Simulation summary

LDA predicts that Ag3CuNi2Sn2 intermetallic (Pm, monoclinic) (remark: doubtful: the average over energy may be far from the value at the Fermi level itself, and can even change the other way) has an electronic density of states near the Fermi level (within about 0.2 eV) of 0.449 states/eV per atom.
SCAN gives Ti3N2O3 (Cmc21, orthorhombic) (+2.4% biaxial strain in the (001) plane, other dimensions held) (remark: doubtful) an electron band mass of 1.88 m₀.
optB86b-vdW predicts that CdMn3Te4 (cadmium manganese telluride) (P-3m1, trigonal) (at 4.5 GPa) has a calculated band gap E_g of 0.00 eV.
PBE predicts that Li2In intermetallic (Cmcm, orthorhombic) has a θ_D from elastic constants of 272.3 K.
MACE-MPA-0 (machine-learned potential) predicts that ScIr6AsP3 (P-6, hexagonal) has an elastic stiffness coefficient c11 of 297.2 GPa, an elastic stiffness coefficient c12 of 180.6 GPa, an elastic stiffness coefficient c13 of 206.2 GPa, an elastic stiffness coefficient c33 of 310.6 GPa and an elastic stiffness coefficient c44 of -36.67 GPa.
MACE-MPA-0 (machine-learned potential) gives NiSi2 (Fm-3m) (+2.4% biaxial strain in the (001) plane) a mean atomic volume of 13.7 Å3/atom. As measured, unstrained NiSi2 (Fm-3m) has a volume of 13.17 Å³/atom (diffraction).
PET-OMat-S (machine-learned potential) predicts that ordered Nb0.5Ta0.5W (Cmm2, orthorhombic) (remark: without LO-TO splitting) has a highest phonon wavenumber at q = 0 (without LO–TO splitting) of 202 1/cm.
MS2 predicts that Sr4WFe3O12 (strontium tungsten iron oxide) (P4/mmm, tetragonal) (remark: doubtful: it includes the strain energy of another functional's geometry) has a formation energy from the elements of -2.38 eV per atom.